Calculated properties

Hf₂VS₂Se₄ [#164], -0.8% uniaxial strain along [0001] | DFT-PBEsol | magnetic moment per atom 0.12 μ_B/atom
vanadium dioxide (VO₂) [#42] | LDA+U | magnetic moment per atom 0.33 μ_B/atom
Cs2MoBr5I [I4mm], -0.75% biaxial strain in the (001) plane | DFT-HSE06 | magnetic moment per atom 0.22 μ_B/atom
WCo₅PtAl [#38] | rSCAN | magnetic moment per atom 0.58 μ_B/atom
LuCo [#221] | DFT-PBEsol | magnetic moment per atom 0.13 μ_B/atom
PuNTe [P4/nmm], +3% biaxial strain in the (001) plane, other dimensions held | PBEsol+SOC | magnetic moment per atom 1.04 μ_B/atom
MnCo₃ [#187] | HSE12s | magnetic moment per atom 2.36 μ_B/atom [experimental value: Co0.75Mn0.25 (alloy, Fm-3m): saturation moment per atom = 0.5 μB (magnetisation)]
YMn3Al3GaO12 [R-3], spins 120° order | AM05 | magnetic moment per atom 0.00 μ_B/atom
HfTiVTe₆ [#156] | DFT (LDA) | magnetic moment per atom 0.13 μ_B/atom
ThCr2Si2-type NpCo₂Si₂ | DFT-PBEsol | magnetic moment per atom 0.00 μ_B/atom
NaMnPO₅ [#2], +1.5% shear strain between [001] and [010] | DFT-PBEsol | magnetic moment per atom 0.00 μ_B/atom
Mn₂NiIn₃ [#123] | vdW-DF-cx | magnetic moment per atom 0.99 μ_B/atom
CoCu [#187], at 2 GPa | DFT (LDA) | magnetic moment per atom 0.75 μ_B/atom
Ni₃In [#194], at 4 GPa | DFT-PBEsol | magnetic moment per atom 0.11 μ_B/atom
HfPtVS₆ [#149] | PBEsol+SOC | magnetic moment per atom 0.11 μ_B/atom
ZnMnF₆ [#149] | vdW-DF-cx | magnetic moment per atom 0.38 μ_B/atom [experimental value: ZnMnF6 (phase not stated): saturation moment per atom = 0.359 μB (4.2 K)]